Calculated properties

Compound, Symmetry, System, Functional, Remark, Result, experimental value
rutile SnO2, P4_2/mnm, -, PBEsol, without LO-TO splitting, top zone-centre optical mode 737 1/cm, "highest zone-centre phonon 773 cm⁻¹ (rutile (cassiterite), Raman)"
PbCa2BaO, P4/mmm, (100) in-plane biaxial strain of +0.5%, HSE06, -, calculated band gap 0.0 eV, -
VWC2, Pmm2, -, TPSS, -, "near-Fermi-level density of states (DOS, window half-width ≈ 0.2 eV) 0.730 states/eV per atom; Fermi velocity averaged over the Fermi surface 3.011 10⁵ m/s", -
NiPd2PtGe4, Pm, "biaxially strained by -4.5% in the (001) plane, cell otherwise fixed", PBE, -, "near-Fermi-level density of states (DOS, window half-width ≈ 0.2 eV) 0.315 states/eV per atom; strain energy 69.84 meV atom⁻¹; average of the two in-plane principal stresses (tension taken as positive) -17.35 GPa", -
CuAu-ordered GaAlN2, P-4m2, -, WC, -, calculated band gap 2.8 eV, -
Mo6TaTi, P4/mmm, pressurized to 3 GPa, PBE, -, calculated band gap 0.0 eV, -
B2 AlNi, Pm-3m, (001) in-plane biaxial strain of -1.5%, revPBE, doubtful, strain energy 1.909 meV atom⁻¹, -
GaInNSb, R3m, (0001) in-plane biaxial strain of +1%, PBEsol, doubtful, Fermi velocity averaged over the Fermi surface 4.592 10⁵ m/s; strain energy 1.337 meV atom⁻¹, -
TiZrN2, P4/mmm, (110) in-plane biaxial strain of +1%, PBEsol, -, calculated band gap 0.0 eV, -
SnGe, F-43m, -, PET-MAD-S 1.6 (machine-learned potential), without LO-TO splitting, top zone-centre optical mode 227 1/cm, -
Sr2GaSbO6, Fm-3m, +2% biaxial strain in the (110) plane, PBE, doubtful, reciprocal of the direction-averaged inverse hole effective mass 1.007 m_0, -
MgBa2Cl4I2, I4/mmm, pressurized to 1 GPa, PBE, -, volume per atom 37 Å³ per atom, -
SnSiO4, Cmmm, -, MACE-MPA-0 (machine-learned potential), -, GH 129.7 GPa; Young's modulus E in the Hill approximation 326.8 GPa; Poisson's ratio (Hill) 0.260; vL (polycrystal) 8.365 km s⁻¹; aggregate shear-wave velocity VS 4.765 km s⁻¹; elastic Debye temperature θD 726.8 K, -
Li3Bi, P63/mmc, -, PBEsol, -, volume per atom 21 Å³ per atom, -
ZrCs2PAs, Immm, -, PBE, -, volume per atom 42 Å³ per atom, -
CaSiO3, R-3c, -, PBE, -, formation energy per atom -2.8 eV/atom, CaSiO3 (pseudo-wollastonite): formation enthalpy -377.4 kcal/mol